DFT results

1. Ge1 S1 Sn1 Te1 in R3m, under biaxial strain of +2.4% in the (0001) plane, other dimensions fixed: HSE06 (remark: doubtful: the k-points may have missed a band edge, or a crossing of bands) theoretical smallest direct gap 0.495 eV
2. Zr2Al in I4/mmm, on the lattice of Ti2Al: r2SCAN mean distance to the nearest neighbour 2.736 Å, mean distance from the Zr site to its 8 nearest neighbours 2.809 Å
3. Br1 Fr3 O1 in P6$_{3}$/mmc: PBEsol elastic constant C11 25.32 GPa, elastic constant C12 8.59 GPa, elastic constant C13 4.69 GPa, elastic constant C33 28.71 GPa, elastic constant C44 -0.50 GPa, highest zone-centre vibration of the computed cell 308.0 cm⁻¹
4. Ag1 K1 O2 in C2/c, under biaxial strain of +1% in the (001) plane: PBEsol volume 20 Å³/atom
5. Ca2 Te3 Zn1 in P-3m1: LDA energy of formation -1.1 eV/atom
6. Ni5 Sb1 in Cmmm: PBEsol elastic Debye temperature 409.5 K
7. ordered W$_{0.5}$Mo$_{1.5}$Nb in Cmmm: r2SCAN phonon-limited resistivity at 300 K 6 μΩ cm
8. Cl2 O1 Rb4 in I4/mmm: N12 (remark: doubtful) hole mass (harmonic mean over directions) 1.288 m_e
9. Cd2 Mg1 S3 in Immm: LDA theoretical smallest direct gap 0.490 eV
10. black P in Cmce, -0.75% uniaxial strain along [100]: r²SCAN+D3(BJ) volume 19 Å³/atom; vs measured: unstrained P (Cmce): volume = 19.03 Å³/atom (293 K, diffraction)
11. Mg3Se2Te in I-4m2: PBEsol theoretical band gap 2.0 eV
12. Nb1 Pt1 Ta3 in Cm: r²SCAN+SOC theoretical band gap 0.0 eV